{"formula": "Al4PAs3", "sg": "R3m", "xc": "GFN1-xTB (tight binding)", "remark": "without LO-TO splitting", "highest-frequency Γ mode without LO–TO splitting [cm-1]": 415}
{"formula": "FeCo4Ni", "sg": "P3m1", "case": "+1% biaxial strain in the (0001) plane", "xc": "optB88-vdW", "magnetization M [μB/atom]": 1.6}
{"formula": "Rb6NiHgBi4", "sg": "Pmmn", "xc": "PBE", "formation enthalpy [eV per atom]": -0.2}
{"formula": "Hf5CN4", "sg": "R-3m", "xc": "WC", "density of states N(E) averaged over approximately EF ± 0.2 eV [states/eV per atom]": 0.292}
{"formula": "TiNbCoAl3", "sg": "Amm2", "xc": "SevenNet-0 (machine-learned potential)", "remark": "doubtful: it relaxed to a cell whose proportions differ from the given one's by over 8%; without LO-TO splitting", "highest-frequency Γ mode without LO–TO splitting [cm-1]": 368}
{"formula": "Sc3AlN4", "sg": "Cmmm", "case": "-1% uniaxial strain along [001]", "xc": "LDA", "remark": "without LO-TO splitting", "highest-frequency Γ mode without LO–TO splitting [cm-1]": 713}
{"formula": "GaAlP2", "sg": "R3m", "xc": "PBE", "formation enthalpy [eV per atom]": -0.5}
{"formula": "Ga3AlO6", "sg": "R3", "xc": "PBE", "hole effective mass mh* harmonically averaged over directions [mₑ]": 1.472}
{"formula": "AuHg3", "sg": "Pm-3m", "xc": "PBE", "formation enthalpy [eV per atom]": 0.2}
{"formula": "LiC", "sg": "Immm", "case": "+1.2% biaxial strain in the (001) plane", "xc": "CHGNet 0.3.0+D3(BJ) (machine-learned potential)", "volume [Å³ per atom]": 12, "experiment": "unstrained LiC (Immm): volume = 11.99 Å³/atom (diffraction)"}
{"formula": "Y2InAl2N5", "sg": "R3m", "xc": "PBE", "remark": "doubtful: it includes the strain energy of another functional's geometry", "formation enthalpy [eV per atom]": -1.1}
{"formula": "Nb3Si", "sg": "Pm-3m", "xc": "MS2", "density of states N(E) averaged over approximately EF ± 0.2 eV [states/eV per atom]": 0.977, "average vF [10⁵ m/s]": 3.384}
{"formula": "HfZr2MoC2N2", "sg": "Cm", "xc": "r²SCAN", "volume [Å³ per atom]": 12}
{"formula": "MgHgZnS3", "sg": "P3m1", "xc": "LDA", "remark": "doubtful: it includes the strain energy of another functional's geometry", "formation enthalpy [eV per atom]": -0.7}
{"formula": "Nb3W2Mo", "sg": "P3m1", "case": "-1.6% uniaxial strain along [11-20]", "xc": "PET-OMat-S (machine-learned potential)", "E(ε) − E(0) [meV per atom]": 2.066, "σ_uniaxial (tensile > 0) [GPa]": -2.466}
{"formula": "Ba2TiRuO6", "sg": "P4/mmm", "case": "-1.5% biaxial strain in the (001) plane", "xc": "WC", "density of states N(E) averaged over approximately EF ± 0.2 eV [states/eV per atom]": 0.365}
{"formula": "Ti4RuNi3Si4", "sg": "Pm", "xc": "PBEsol", "formation enthalpy [eV per atom]": -0.9}
{"formula": "SnSi7", "sg": "P-43m", "xc": "PBE0", "calculated VBM–CBM gap [eV]": 1.4}
{"formula": "HgMnS2", "sg": "P3m1", "xc": "r²SCAN", "remark": "not the ground state", "magnetization M [μB/atom]": 1.2}
{"formula": "Ti2N2O", "sg": "Cmc21", "case": "+2% uniaxial strain along [100]", "xc": "PBE", "E(ε) − E(0) [meV per atom]": 2.214, "σ_uniaxial (tensile > 0) [GPa]": 2.173}
{"formula": "H2TiTeO6", "sg": "R-3", "xc": "r²SCAN", "remark": "doubtful", "hole effective mass mh* harmonically averaged over directions [mₑ]": 1.162}
{"formula": "HLuO2", "sg": "Pmn21", "xc": "r2SCAN+D4+SOC", "volume [Å³ per atom]": 11}
{"formula": "In2Ga2P3Sb", "sg": "Pm", "xc": "PBE", "remark": "doubtful: it includes the strain energy of another functional's geometry", "formation enthalpy [eV per atom]": -0.2}
{"formula": "Ti2CN", "sg": "R-3m", "xc": "PBE", "ρλ perpendicular to the c-axis [10⁻¹⁶ Ω m²]": 8.369, "ρλ along the c-axis [10⁻¹⁶ Ω m²]": 8.959}
{"formula": "rock-salt BN", "xc": "PBE", "formation enthalpy [eV per atom]": 0.6, "experiment": "BN (phase not stated): formation enthalpy = -254.4 kJ/mol, or -1.318 eV/atom (298 K)"}
{"formula": "HgPbF6", "sg": "P4/mmm", "xc": "LDA", "formation enthalpy [eV per atom]": -1.7}
{"formula": "HfTi3O8", "sg": "C222", "xc": "SevenNet-l3i5 (machine-learned potential)", "formation enthalpy [eV per atom]": -3.2}
{"formula": "BaAlBO3F2", "sg": "P-62c", "case": "+0.75% uniaxial strain along [0001]", "xc": "PBEsol", "calculated VBM–CBM gap [eV]": 6.2, "experiment": "unstrained BaAlBO3F2 (P-62c): optical gap = 7.52 eV (UV absorption edge)"}
{"formula": "CoCl2", "case": "isolated sheet, +2.4% biaxial strain in its plane", "xc": "r²SCAN", "largest atomic spin magnetic moment [Bohr magnetons]": 2.620, "E(ε) − E(0) [meV per atom]": 7.552, "average in-plane stress (tensile positive) [N/m]": 1.325}
{"formula": "LuNbO4", "sg": "P-4m2", "case": "at 8 GPa", "xc": "mBJ", "remark": "doubtful", "hole effective mass mh* harmonically averaged over directions [mₑ]": 2.070}
{"formula": "PtAgCuAl", "sg": "Pmmm", "xc": "r²SCAN", "longest center-to-vertex distance in the Cu coordination polyhedron [angstrom]": 2.845}
{"formula": "ZrWMo4N6", "sg": "P3m1", "xc": "PET-MAD-S 1.6 (machine-learned potential)", "C44 [GPa]": 235.4, "Poisson's ratio from the Hill-averaged bulk and shear moduli": 0.257, "speed of sound (longitudinal, polycrystalline) [km/s]": 7.267, "polycrystalline transverse sound velocity [km/s]": 4.158, "elastic Debye temperature θD [K]": 630.8}